DFT results

- AlY₃N₄ (space group R3̄m): SevenNet-0 (machine-learned potential) c44 91.11 GPa
- GaInN₂ (space group P4̄m2): GFN1-xTB (tight binding) c44 50.21 GPa, isotropic Poisson ratio (VRH) 0.303, theoretical Vickers hardness (H_v, empirical model) 5.990 GPa, longitudinal acoustic velocity (polycrystalline average) 4.856 km s⁻¹, S-wave velocity of the polycrystalline material 2.582 km s⁻¹, Debye temperature from elastic wave velocities 349.6 K
- Zr₃SrBa₂O₉ (space group P3̄m1): rigid-ion Morse (force field) c44 126.7 GPa, isotropic Poisson ratio (VRH) 0.261, longitudinal acoustic velocity (polycrystalline average) 7.339 km s⁻¹, S-wave velocity of the polycrystalline material 4.172 km s⁻¹, Debye temperature from elastic wave velocities 564.4 K
- PdMoGe (space group P4/nmm): PET-MAD-S 1.6 (machine-learned potential) c44 4.99 GPa, isotropic Poisson ratio (VRH) 0.429
- Cu (space group Fm-3m): DFT (LDA) c44 97.98 GPa, isotropic Poisson ratio (VRH) 0.348, longitudinal acoustic velocity (polycrystalline average) 5.289 km s⁻¹, S-wave velocity of the polycrystalline material 2.553 km s⁻¹, Debye temperature from elastic wave velocities 384.8 K [measured: C44 = 75.7 GPa (single crystal, 298 K), Poisson's ratio = 0.343 (rolled), longitudinal speed of sound = 5010 m/s, or 5.01 km/s (298 K, rolled), transverse speed of sound = 2260 m/s (mean value), Debye temperature = 315 K (3-layer polytype, calorimetric, fitted where Cm = half of 3R)]
- NbTe4 (space group P4/mcc): DFT-PBE c44 12.53 GPa, isotropic Poisson ratio (VRH) 0.245, longitudinal acoustic velocity (polycrystalline average) 3.025 km s⁻¹, S-wave velocity of the polycrystalline material 1.758 km s⁻¹, Debye temperature from elastic wave velocities 186.1 K
- NbTaN₂ (space group P6̄): PET-OMat-S (machine-learned potential) c44 178.2 GPa, isotropic Poisson ratio (VRH) 0.266, longitudinal acoustic velocity (polycrystalline average) 7.024 km s⁻¹, S-wave velocity of the polycrystalline material 3.966 km s⁻¹, Debye temperature from elastic wave velocities 579.9 K
- SnZnAg₂O₄ (space group P3̄m1): MACE-MPA-0 (machine-learned potential) c44 5.48 GPa, isotropic Poisson ratio (VRH) 0.410
- VHfN₂ (space group R3̄m): PET-OMAD-S (machine-learned potential) c44 191.3 GPa, isotropic Poisson ratio (VRH) 0.272, longitudinal acoustic velocity (polycrystalline average) 6.451 km s⁻¹, S-wave velocity of the polycrystalline material 3.612 km s⁻¹, Debye temperature from elastic wave velocities 556.4 K
- MnCaSb₂ (space group I4/mmm): PET-OMat-S (machine-learned potential) (remark: not the ground state) c44 13.91 GPa
- Ge₃STe₂ (space group I4/mmm): PET-OMAD-S (machine-learned potential) c44 19.38 GPa, isotropic Poisson ratio (VRH) 0.241, longitudinal acoustic velocity (polycrystalline average) 4.102 km s⁻¹, S-wave velocity of the polycrystalline material 2.396 km s⁻¹, Debye temperature from elastic wave velocities 275.9 K
- Zn₆PAs₃ (space group R3̄m): SevenNet-0 (machine-learned potential) c44 15.07 GPa
- La2SSe2 (space group P-6m2): MACE-MPA-0 (machine-learned potential) c44 7.27 GPa, isotropic Poisson ratio (VRH) 0.376, longitudinal acoustic velocity (polycrystalline average) 3.873 km s⁻¹, S-wave velocity of the polycrystalline material 1.724 km s⁻¹, Debye temperature from elastic wave velocities 177.3 K
- Cu₆NiPt (space group P4/mmm): PET-OMat-S (machine-learned potential) c44 90.40 GPa, isotropic Poisson ratio (VRH) 0.343, longitudinal acoustic velocity (polycrystalline average) 4.711 km s⁻¹, S-wave velocity of the polycrystalline material 2.303 km s⁻¹, Debye temperature from elastic wave velocities 334.8 K
- Bi₂Th (space group P4/nmm): PET-OMat-S (machine-learned potential) c44 17.87 GPa, isotropic Poisson ratio (VRH) 0.328, longitudinal acoustic velocity (polycrystalline average) 2.925 km s⁻¹, S-wave velocity of the polycrystalline material 1.481 km s⁻¹, Debye temperature from elastic wave velocities 154.8 K
- SnAgLiSb₂ (space group P4̄m2): PET-OMat-S (machine-learned potential) c44 17.18 GPa
- Sn₆C₅Ge (space group P31m): MACE-MPA-0 (machine-learned potential) c44 38.58 GPa, isotropic Poisson ratio (VRH) 0.326, theoretical Vickers hardness (H_v, empirical model) 6.499 GPa, longitudinal acoustic velocity (polycrystalline average) 5.082 km s⁻¹, S-wave velocity of the polycrystalline material 2.582 km s⁻¹, Debye temperature from elastic wave velocities 328.1 K
- Cr (space group Im-3m): DFT-r2SCAN (remark: doubtful) c44 113.0 GPa, isotropic Poisson ratio (VRH) 0.283, longitudinal acoustic velocity (polycrystalline average) 7.837 km s⁻¹, S-wave velocity of the polycrystalline material 4.311 km s⁻¹, Debye temperature from elastic wave velocities 637.0 K [measured: C44 = 99 GPa (bcc, 298 K), Poisson's ratio = 0.201 (298 K), longitudinal speed of sound = 6.65 km/s (polycrystal, 293 K), transverse speed of sound = 4 km/s (at 293 K), Debye temperature = 610 K]
- ZrMg₂O₄ (space group Fd3̄m): DFT-PBE c44 85.28 GPa, isotropic Poisson ratio (VRH) 0.309, longitudinal acoustic velocity (polycrystalline average) 7.406 km s⁻¹, S-wave velocity of the polycrystalline material 3.895 km s⁻¹, Debye temperature from elastic wave velocities 569.9 K
- In₄TeSeS₂ (space group P3m1): MACE-MPA-0+D3(BJ) (machine-learned potential) c44 6.11 GPa
- PbB₂SiO₆ (space group R3̄): SevenNet-0 (machine-learned potential) c44 34.82 GPa, isotropic Poisson ratio (VRH) 0.311, longitudinal acoustic velocity (polycrystalline average) 6.044 km s⁻¹, S-wave velocity of the polycrystalline material 3.165 km s⁻¹, Debye temperature from elastic wave velocities 477.9 K
- Hg₂MgSeTe₂ (space group P3m1): DFT-PBE c44 11.45 GPa, isotropic Poisson ratio (VRH) 0.344, longitudinal acoustic velocity (polycrystalline average) 2.920 km s⁻¹, S-wave velocity of the polycrystalline material 1.425 km s⁻¹, Debye temperature from elastic wave velocities 147.3 K
- Ge3S2Se (space group P-3m1): PET-OMAD-S (machine-learned potential) c44 59.47 GPa
- In₃BiO₆ (space group R3): MACE-MPA-0 (machine-learned potential) c44 52.11 GPa, isotropic Poisson ratio (VRH) 0.331, longitudinal acoustic velocity (polycrystalline average) 5.100 km s⁻¹, S-wave velocity of the polycrystalline material 2.566 km s⁻¹, Debye temperature from elastic wave velocities 354.8 K